MgPt2Sn2 [C2/m, monoclinic] was studied in r2SCAN, where its atomic volume equals 22.0 Å3/atom.

RaCa2In6O12 [P-6] was studied in r2SCAN, where its atomic volume equals 13.3 Å3/atom.

Mg8Rh2In [C2/m] was studied in r2SCAN, where its atomic volume equals 20.7 Å3/atom.

La8AuGe5 [I-4] was studied in r2SCAN, where its atomic volume equals 29.4 Å3/atom.

Within r2SCAN, LuMn6Ge6 [P6/mmm, hexagonal] is found to have an atomic volume of 14.3 Å3/atom. In the lab, it shows a volume of 14.75 Å³/atom (diffraction).

Within r2SCAN, Li2CeSbS4 [Imma, orthorhombic] is found to have an atomic volume of 21.8 Å3/atom.

Within r2SCAN+U, Sr2MnNbO6 [Pnma] is found to have an atomic volume of 12.6 Å3/atom.

Within r2SCAN+rVV10, Cs4EuBr6 [R-3c, rhombohedral] is found to have an atomic volume of 42.0 Å3/atom.

Within r2SCAN+rVV10, CsSb2Se4 [P-1] is found to have an atomic volume of 31.1 Å3/atom.

Within r2SCAN, IrPdSn2 [Pmc21, orthorhombic] is found to have an atomic volume of 19.4 Å3/atom.

Within r2SCAN, LaRhPtSb2 [P4/nmm] is found to have an atomic volume of 22.5 Å3/atom.

Co3Ga2Ge [Cmmm, orthorhombic] was studied in r2SCAN, where its atomic volume equals 11.7 Å3/atom.

Within r2SCAN, Fe3Co2Rh [P4/mmm] is found to have an atomic volume of 12.1 Å3/atom.

Within r2SCAN+rVV10, SbAt3Cl8 [P-1, triclinic] is found to have an atomic volume of 32.0 Å3/atom.

BaCu6Te6Se [P2] was studied in r2SCAN, where its atomic volume equals 24.4 Å3/atom.

Within r2SCAN+rVV10, InSBr [P3m1, trigonal] is found to have an atomic volume of 26.1 Å3/atom.

Within r2SCAN+U+rVV10, TlCuFeBr5 [C2/c] is found to have an atomic volume of 29.1 Å3/atom.

Within r2SCAN, Cr16SiC4 [C2/m, monoclinic] is found to have an atomic volume of 10.8 Å3/atom.

Within r2SCAN, La2Y3Au4 [P21/c, monoclinic] is found to have an atomic volume of 26.6 Å3/atom.

Ba2GaTaO6 [R-3m] was studied in r2SCAN, where its atomic volume equals 13.8 Å3/atom.

Within r2SCAN, Y2TiRuSi2 [P-4m2, tetragonal] is found to have an atomic volume of 19.4 Å3/atom.

Within r2SCAN, V6Ge2P [P-62m, hexagonal] is found to have an atomic volume of 13.7 Å3/atom.

Within r2SCAN, ScAuGaAl [Pmmm, orthorhombic] is found to have an atomic volume of 17.2 Å3/atom.

CsAg2Br3 [Cmcm, orthorhombic] was studied in r2SCAN+rVV10, where its atomic volume equals 32.7 Å3/atom.

CaLaAl3O7 [Cmm2, orthorhombic] was studied in r2SCAN, where its atomic volume equals 13.1 Å3/atom.

Within r2SCAN+rVV10, C20H18F8I2N4O2 [P-1] is found to have an atomic volume of 10.8 Å3/atom.

Mn2GeI6 [P-31m] was studied in r2SCAN+U+rVV10, where its atomic volume equals 34.5 Å3/atom.

ScRhPtCu [F-43m, cubic] was studied in r2SCAN, where its atomic volume equals 14.9 Å3/atom.

BaPuBr6 [R-3, rhombohedral] was studied in r2SCAN+rVV10, where its atomic volume equals 36.9 Å3/atom.

Within r2SCAN, β-CuB4O7 is found to have an atomic volume of 7.4 Å3/atom.

Within r2SCAN, EuCuGa2 [Cmcm] is found to have an atomic volume of 19.6 Å3/atom.

VPt2Zn [P4/mmm, tetragonal] was studied in r2SCAN, where its atomic volume equals 14.3 Å3/atom.